Task: estimate the PET-OMat-S (machine-learned potential) result for HgMgSeTe (R3m).
Answer: volume per atom 32.4 A^3/atom

Task: estimate the r2SCAN result for Ru2CoNi4 (Imm2, orthorhombic) (remark: doubtful).
Answer: volume per atom 11.5 A^3/atom

Q: What does PBEsol give for ScCo2Al5 (I4/mmm)?
A: The volume per atom is 14.3 A^3/atom.

Task: estimate the PET-OMat-S (machine-learned potential) result for ZrAl3-type Pd3In (I4/mmm) (+1.5% uniaxial strain along [001]).
Answer: volume per atom 16.5 A^3/atom

Measurements on CsGaTe2 (C2/c) find a volume of 38.40 Å³/atom (diffraction).
Task: estimate the HSE06 result for CsGaTe2 (Ama2, orthorhombic) (remark: doubtful: two programs disagree under PBEsol).
Answer: volume per atom 48.4 A^3/atom

Task: estimate the SevenNet-l3i5 (machine-learned potential) result for Rb2CdSi (Cmcm).
Answer: volume per atom 38.3 A^3/atom

Task: estimate the r2SCAN result for Cu2SiSe3 (Cm).
Answer: volume per atom 20.7 A^3/atom

Task: estimate the PBEsol result for HfFe2Al (Fm-3m) (-2% uniaxial strain along [110]).
Answer: volume per atom 13.1 A^3/atom

Task: estimate the SCAN+rVV10 result for Nb5Mn3 (P4/mmm, tetragonal).
Answer: volume per atom 15.1 A^3/atom

Q: What does MACE-MPA-0 (machine-learned potential) give for AgCu (R-3m, rhombohedral)?
A: The volume per atom is 15.2 A^3/atom.

Task: estimate the HSE06 result for MgCd2HgTe4 (P3m1) (P3m1 order with 20% unlike pairs).
Answer: volume per atom 35.0 A^3/atom

Q: What does HSE06 give for Na2ScCoO4 (P2/m, monoclinic)?
A: The volume per atom is 10.5 A^3/atom.